Computed values

[HSE] monoclinic MnS6F2 (C2/m, #12), moments aligned ferromagnetically: net moment = 0.56 μB per atom
[HSE] rhombohedral BiVCl6 (R-3, #148), uniaxial strain ∥ [0001]: -2%: net moment = 0.25 μB per atom
[r²SCAN] CoPd (Pmma), at 20 GPa: net moment = 1.19 μB per atom [experiment: CoPd (alloy, Fm-3m) at ambient pressure: saturation moment per atom = 1.165 μB (magnetic induction)]
[r²SCAN] Ru2Co3Ni (Pm), at 4.5 GPa: net moment = 1.07 μB per atom
[r²SCAN] La2Rh4CoAs3 (P-4m2): net moment = 0.22 μB per atom
[GGA-PBEsol] Rb2FeF5 (P4/mmm), -3% uniaxial strain along [001]: net moment = 0.00 μB per atom
[GGA-PBEsol] tetragonal Mo4CrMn3 (P4/mmm, #123), under biaxial strain of +2% in the (001) plane: net moment = 0.21 μB per atom
[TM] L21 Co2FeAl: net moment = 1.25 μB per atom [experiment: saturation moment per atom = 1.38 μB]
[HSE] trigonal Mn2Rh3Ge (P-3m1, #164), under an applied pressure of 3 GPa: net moment = 1.58 μB per atom
[r²SCAN] KSmSe2 (R-3m), +2% uniaxial strain along [11-20]: net moment = 1.25 μB per atom
[GGA-PBEsol] trigonal RbCrTeO6 (P312, #149), under an applied pressure of 5 GPa: net moment = 0.11 μB per atom
[r²SCAN] EuCu2Si2 (I4/mmm), at 16 GPa: net moment = 1.33 μB per atom
[DFT-LDA] TiCr2S6 (C2/m), -1.5% uniaxial strain along [010] (remark: doubtful: the run may have ended in a false, metastable or unconverged electronic or spin state): net moment = 0.00 μB per atom
[PBEsol+SOC] trigonal VTi2Pt2S10 (P-3m1, #164): net moment = 0.07 μB per atom
[r²SCAN] cubic Mo2CoGe (F-43m, #216): net moment = 0.28 μB per atom
[GGA-PBEsol] Co3Ni8 (C2/m): net moment = 0.95 μB per atom
[r²SCAN] MgMnSe2 (P4/mmm), at 2.5 GPa (remark: not the ground state): net moment = 1.25 μB per atom
[PBEsol+SOC] hexagonal Mn3Ga (P6_3/mmc, #194), under an applied pressure of 6 GPa (remark: not the ground state): net moment = 0.73 μB per atom [experiment: Mn3Ga (tetragonal D0_22, I4/mmm) at ambient pressure: saturation moment per atom = 0.25 μB (approximate value)]
[HSE] orthorhombic CaVS3 (Pnma, #62): net moment = 0.20 μB per atom
[optPBE-vdW] trigonal NaCrSe2 (P-3m1, #164), under an applied pressure of 3 GPa: net moment = 0.75 μB per atom [experiment: NaCrSe2 (R-3m) at ambient pressure: saturation moment per atom = 0.75 μB (single crystal, in a saturating field, 2 K, SQUID magnetometry)]
[r²SCAN] rhombohedral CdMoF6 (R-3, #148), ε_biax = +1.6% in the (0001) plane, all other strains zero: net moment = 0.25 μB per atom
[HSEsol] trigonal Ba2CoZnO2S2 (P3m1, #156), under biaxial strain of +1.2% in the (0001) plane: net moment = 0.38 μB per atom
[r²SCAN] rhombohedral Fe3Si2 (R-3m, #166), under biaxial strain of -2.25% in the (0001) plane: net moment = 1.20 μB per atom
[PBEsol+SOC] tetragonal Li2MnCl4 (I-42m, #121): net moment = 0.71 μB per atom
[WC] tetragonal Cr3FeAl4 (P4/mmm, #123) (remark: not the ground state): net moment = 1.10 μB per atom
[GGA-PBEsol] AgTlVF6 (F-43m), -4.5% biaxial strain in the (111) plane: net moment = 0.11 μB per atom
[HSE] Cr3GaC2 (P63/mmc), +1% uniaxial strain along [11-20]: net moment = 1.04 μB per atom
[r²SCAN] monoclinic Hf2Fe7 (C2/m, #12): net moment = 1.73 μB per atom
[r²SCAN] cubic trimanganese silicide (Mn3Si) (Pm-3n, #223), under an applied pressure of 4 GPa: net moment = 1.22 μB per atom
[PBEsol+SOC] hexagonal MnNi5 (P-62m, #189): net moment = 0.96 μB per atom
[r²SCAN] cubic VCd3 (Pm-3m, #221), uniaxial strain ∥ [110]: -1.5% (remark: not the ground state): net moment = 0.76 μB per atom
[GGA-PBEsol] cubic Cs2KVBr6 (Fm-3m, #225), antiferromagnetic order between adjacent (001) planes: net moment = 0.00 μB per atom